crystal, space group, case, method, remark, result, experiment
Al7YN8, No. 8, hydrogen interstitial defect, HSE, -, (-1/+1) CTL above the VBM 3.06 eV; (-1/+1) CTL below the CBM 1.47 eV, -
CaP, P-62m, "(10-11) surface, ending in half a plane of Ca over CaP", r²SCAN, -, averaged surface energy E_surf 0.93 J/m²; position of filled surface states above the valence band edge 0.11 eV; azimuthally averaged mean surface stress (tensile > 0) 0.5 N/m, -
antiperovskite SnCa3O(210), -, "outermost layer half a plane of CaSn, subsurface Ca2O, from the bulk band edges", HSE, -, E_vac − E_CBM 2.67 eV, -
RbGe3As3, No. 62, "phosphorus replacing arsenic, site 4c at 0.12 0.25 0.42, in the growth that favours it most", r²SCAN+rVV10 with HSE06 band edges, -, midgap formation energy 0.04 eV, -
GaZr3O(001), No. 63, "outermost layer ZrGa, subsurface Zr and, on the other side, outermost layer Zr, subsurface O", r²SCAN, -, averaged surface energy E_surf 2.02 J/m²; azimuthally averaged mean surface stress (tensile > 0) 3.2 N/m, -
Ca0.631Sr0.369O, Fm-3m, random alloy, r²SCAN, -, mixing enthalpy 30.8 meV/atom; interaction parameter Ω 0.264 eV per shared site; crystal density 4.06 g/cm3; departure of the cell volume from Vegard's law (positive if larger) 0.5 %, -
CrB4(001), No. 71, "outermost layer 2 B, subsurface Cr", r²SCAN, -, workfunction 5.95 eV, -
HgCu2SiSe4(112), No. 121, "outermost layer Se, subsurface Cu2HgSi, from the bulk band edges", r²SCAN, -, ionisation energy 5.95 eV, -
B1 CaTe(210), -, "outermost layer half a plane of CaTe, subsurface CaTe, from the bulk band edges", r²SCAN+rVV10, -, E_vac − E_CBM 2.95 eV, CaTe (Fm-3m): electron affinity = 3.53 eV (temperature dependence of conductivity and thermionic emission)
Ta2Ca2O7, No. 227, "neutral oxygen vacancy, site 8a at 0.12 0.12 0.12, O-rich", r²SCAN, -, formation enthalpy 6.20 eV, -
Pd5Te(20-1), No. 12, "outermost layer Pd2Te, subsurface Pd", r²SCAN, -, workfunction 4.67 eV, -
Si2CN4, No. 41, chromium replacing carbon, r²SCAN with HSE06 band edges, -, "zero-phonon line for hole capture in charge state -1 3.66 eV; dFC (hole capture, initial charge state -1) 1.86 eV; mean energy of the phonons coupled to hole capture by a centre of charge -1 68 meV; classical hole capture barrier (q = -1) 0.44 eV; peak emission energy Eem for hole capture at charge -1 (if radiative) 1.80 eV; emission linewidth at 300 K for hole capture by the -1 charge state 0.90 eV", -
Nb2S9, No. 2, "chlorine replacing sulfur, site 2i at 0.4 0.09 0.21, in the growth that favours it most", r²SCAN+rVV10 with HSE06 band edges, -, midgap formation energy 0.18 eV, -
Bi2TbO4Br(114), No. 123, "outermost layer BiO2, subsurface TbBr, from the bulk band edges", HSE, 4f levels left out, E_vac − E_CBM 3.79 eV, -
Co2FeGa, Fm-3m, "(110) surface, ending in Co2FeGa over Co2FeGa", r²SCAN, -, workfunction 4.69 eV, -
Zn2GeSiN4, No. 82, germanium vacancy, r²SCAN with HSE06 band edges, further charges may be stable, full width at half maximum of the emission band at 300 K for electron capture at charge 0 0.37 eV, -